First-principles data

formula	symmetry	case	expt.	functional	calculated lowest direct band-gap energy E_dir [eV]
thortveitite-type In2Ge2O7	C2/m	under biaxial strain of +1.5% in the (001) plane	unstrained In2Ge2O7 (C2/m): band gap = 4.43 eV	HSE06	3.749
BaSiN2	I-42d	under biaxial strain of +2.4% in the (110) plane	unstrained BaSiN2 (Cmce): optical gap = 4.1 eV (roughly, at an unstated temperature)	RS-DDH	3.978
SnC2N2Se2	P-1	with the lattice vectors of SnC2N2S2	-	rVV10	2.088
AsOF	Pna2_1	uniaxial strain ∥ [001]: +3%, transverse dimensions constant	-	r2SCAN50	8.513